Calculated properties

DFT (PBEsol) predicts that Cu3Au-type Pt3Sn (+2% biaxial strain in the (001) plane) has an average volume per atom of 16 Å³/atom. Experiment gives unstrained Pt3Sn (Pm-3m) a volume of 16.00 Å³/atom (diffraction). DFT (PBEsol) gives tetragonal PbTiO3 (P4mm) (+1.5% biaxial strain in the (110) plane) an average volume per atom of 13 Å³/atom. In experiments on unstrained PbTiO3 (P4mm), the volume is 12.66 Å³/atom (90 K, diffraction). DFT (PBEsol) predicts that Rb3TeF (Pm-3m) (+2% biaxial strain in the (001) plane) has an average volume per atom of 34 Å³/atom. r2SCAN meta-GGA predicts that 2H-silicon carbide (No. 186) has an average volume per atom of 10 Å³/atom. Measurements on SiC (P63mc) find a volume of 10.34 Å³/atom (diffraction). MACE-MPA-0 (machine-learned potential) gives Ba2PdPtH8 (No. 12) an average volume per atom of 15 Å³/atom. DFT (PBEsol) predicts that Pd3Si2 (No. 166) (-2.4% biaxial strain in the (0001) plane) has an average volume per atom of 14 Å³/atom. DFT-LDA gives Hg2Zn4S5Se (No. 160) (+1% biaxial strain in the (0001) plane) an average volume per atom of 21 Å³/atom. PET-OMAD-S (machine-learned potential) predicts that La2In3Sn (No. 8) has an average volume per atom of 28 Å³/atom.